First-principles data

Within PET-MAD-S 1.6 (machine-learned potential), scheelite-type calcium molybdate (#88) (ε_biax = -0.5% in the (001) plane) is found to have an atomic volume of 12.9 Å³ per atom. Experiment gives unstrained CaMoO4 (I41/a) a volume of 12.98 Å³/atom (diffraction).

RuAl2N3 (#59) was studied in PBEsol, where its mass per unit volume equals 6.212 g/cm^3, its nearest-neighbor distance averaged over all atoms equals 2.009 Å, its unit-cell edge length a equals 2.868 Å, its cell length b equals 4.150 Å, its c equals 8.850 Å and its mean distance between the ruthenium site and the 6 closest atoms equals 2.152 Å.

Within HSE06, HgZnSSe (P3m1) is found to have a calculated minimum direct band gap of 0.828 eV.

Within r2SCAN+D3(BJ), ZrSnTe4 (#164) (ε_biax = +0.5% in the (0001) plane) is found to have a calculated Eg of 0.00 eV.

GaY3N4 (#215) was studied in PET-OMAD-S (machine-learned potential), where its E_form equals -1.21 eV atom⁻¹.

hcp rhenium was studied in PBEsol, where its electronic density of states near the Fermi level (within about 0.2 eV) equals 0.780 states/eV per atom.

Within PBEsol, Y6CoBr10 (#2) is found to have a unit-cell edge length a of 7.160 Å, a cell length b of 8.838 Å, a c of 9.001 Å, a mass per unit volume of 4.531 g/cm^3, a nearest-neighbor distance averaged over all atoms of 2.739 Å and a shortest Co–neighbor distance in the first coordination shell of 2.503 Å.

Sn4ZnSe5 (#139) (P = 6 GPa) was studied in MACE-MPA-0 (machine-learned potential), where its atomic volume equals 23.8 Å³ per atom.

Within PBEsol, Ge2SiC (Cm) (+1.5% uniaxial strain along [001]) is found to have an atomic volume of 16.1 Å³ per atom.

Au3Ag2Cu2In2 (#156) was studied in revPBE (remark: doubtful: it includes the strain energy of another functional's geometry), where its E_form equals -0.01 eV atom⁻¹.

AuGaGeTe4 (Aem2) was studied in PBEsol, where its electronic density of states near the Fermi level (within about 0.4 eV) equals 0.322 states/eV per atom.

TiTaRu2 (#123) (uniaxial [001] strain of +1%) was studied in PBEsol, where its electronic density of states near the Fermi level (within about 0.2 eV) equals 0.780 states/eV per atom, its Fermi-surface average of vF equals 3.317 10⁵ m/s, its strain energy equals 0.566 meV per atom and its longitudinal stress in uniaxial tension (+) or compression (−) equals 1.699 GPa.

ε-Ag3Sn (#59) was studied in PBEsol, where its atomic volume equals 18.2 Å³ per atom. Experimentally, it has a volume of 18.49 Å³/atom (diffraction).

Al4TiC4 (#164) was studied in PBE, where its atomic volume equals 11.3 Å³ per atom.

Within HSE06, Cu3N (Pm-3m) (-2.4% uniaxial strain along [001]) is found to have a calculated minimum direct band gap of 1.535 eV. In the lab, Cu3N (Pm-3m) shows a smallest direct gap of 1.77 eV (direct Tauc gap, N-rich film sputtered in N2+Ar at 3.5 Pa, surface oxidised, transmission).

Li2BiVS6 (#148) was studied in PET-OMat-S (machine-learned potential), where its lowest zone-center optical phonon frequency (negative if imaginary) equals -145.2 cm⁻¹.